Calculated properties

According to AM05, Ca substituting for Hg in zinc-blende HgSe (F-43m) (1 in 16) (remark: doubtful: it includes the strain energy of another functional's geometry) has a substitution energy of -2.8 eV.

At the TASK level, the Sn_{Cu} defect in Cu₂SiS₃ (Cmc2₁, no. 36) (substituted fraction x = 1/12) shows a M_tot per cell of 0.993 μ_B and a largest local spin magnetic moment μ_spin of 0.242 μ_B.

At the TM level, the (112̄0) face of GaBiTeO₆ (P312, no. 149) (thickness t = 7.8 Å) shows an electron affinity of 4.7 eV.

At the PET-MAD-S 1.6 (machine-learned potential) level, cubic ScF₃ shows a volume of 16 A^3/atom. Experimentally, ScF3 (Pm-3m) has a volume of 16.15 Å³/atom (300 K, diffraction).

According to LDA, Cu₃Pd (P6₃/mmc, no. 194) has a density of states N(E) averaged over approximately EF ± 0.4 eV of 0.347 states/eV per atom.

At the PBEsol level, the Ru_{Fe} defect (site 5 of 5) in Co₇Fe₅ (P3m1, no. 156) (6.67% Ru doping) (remark: doubtful) shows a density of states N(E) averaged over approximately EF ± 0.4 eV of 1.361 states/eV per atom, a spin polarisation near the Fermi level of -9.03 %, a M_tot per cell of 39.33 μ_B and a largest local spin magnetic moment μ_spin of 2.165 μ_B.

At the r2SCAN level, the Vac_{Sc}× defect (next to 2 I and 4 S) in a sheet of Sc₂S₂BrI (periodic cell with 36 atoms) shows a M_tot per cell of 1 μ_B and a largest local spin magnetic moment μ_spin of 0.161 μ_B.

At the DD-r2SCANH level, K₂B₂S₇ (P1̄, no. 2) shows a calculated width of the largest electronic gap close to EF of 4.796 eV and a calculated energy gap between occupied and unoccupied states of 4.796 eV.

At the r2SCAN level, ZnY₃ (P4/mmm, no. 123) shows a density of states N(E) averaged over approximately EF ± 0.4 eV of 1.205 states/eV per atom.

At the SOGGA level, the Vac_{In}× defect (site 2 of 3) in In₆Ag₆Ca (C2/m, no. 12) (periodic cell with 26 atoms) shows a density of states N(E) averaged over approximately EF ± 0.4 eV of 0.371 states/eV per atom.

According to r2SCAN, the Gd_{Y} defect (14-fold site) in Y₂La₂O (P4/mmm, no. 123) (substituted fraction x = 1/12) has a spin polarisation near the Fermi level of -1.80 %, a M_tot per cell of 7.644 μ_B and a largest local spin magnetic moment μ_spin of 7.139 μ_B.

At the HSE06 level, Zr₅Sc₄ (I4/mmm, no. 139) shows a density of states N(E) averaged over approximately EF ± 0.2 eV of 1.021 states/eV per atom.

At the LDA level, the Sn_{In} defect in InCu₄Pd (F4̄3m, no. 216) (substituted fraction x = 1/4) shows a density of states N(E) averaged over approximately EF ± 0.4 eV of 0.360 states/eV per atom.

According to PET-OMAD-S (machine-learned potential), a neutral Se vacancy (next to 3 Cu and 1 Ti) in TiCu6GeSe8 (I-4m2) (32-atom cell, from the pure elements) has an E_form of 2.1 eV.

At the BEEF-vdW level, a (110) slab of CoMo₄Ta₅ (with a thickness of about 9 Å) shows an electron work function of 4.8 eV.

At the vdW-DF-cx level, Pd₂Ca₃BaO₆ (C2, no. 5) (remark: doubtful) shows an effective mass of electrons of 0.90 mₑ.

According to r2SCAN, the (100) face of AgSrBa₂ (Pnma, no. 62) (thickness t = 12.7 Å) has an E_surf of 0.5 J/m^2.

According to HSE06, a 2D sheet of MgGeF₄ (P1, no. 1) (2 ML) has an IP of 7.4 eV.

At the r2SCAN level, the Bi_{Ca} defect in AlCaLiN₂ (P2₁/c, no. 14) (substituted fraction x = 1/8) shows a M_tot per cell of 1 μ_B and a largest local spin magnetic moment μ_spin of 0.119 μ_B.

At the MS2 level, the Sn_{Te} defect in 1T-NbTe₂ (5.56% Sn doping) (remark: doubtful: the cells may differ in a second way, such as a distortion that only some of them made, so their differences needn't come from the stated change) shows a density of states N(E) averaged over approximately EF ± 0.4 eV of 0.489 states/eV per atom.

According to r2SCAN, the Li_{Ag} defect in In₄AgAu (P4/mmm, no. 123) (substituted fraction x = 1/4) has a density of states N(E) averaged over approximately EF ± 0.4 eV of 0.326 states/eV per atom.

According to LDA, the (010) face of ordered Mg₀.₅Cd₀.₅S (Cm, no. 8) (thickness t = 10.2 Å) has an IP of 6.4 eV.

At the r2SCAN level, the (110) face of FeCrSi (F4̄3m, no. 216) (thickness t = 5.6 Å) (remark: doubtful) shows a mean nearest-neighbour distance of 2.298 angstrom, a slab thickness between the outermost nuclei of 3.860 angstrom and a shortest nearest-neighbor distance of 2.282 angstrom.

At the r2SCAN level, Bi substituting for Pd in kotulskite (PdTe) (P63/mmc) (4.17% Bi) (remark: doubtful) shows a density of states N(E) averaged over approximately EF ± 0.4 eV of 0.475 states/eV per atom.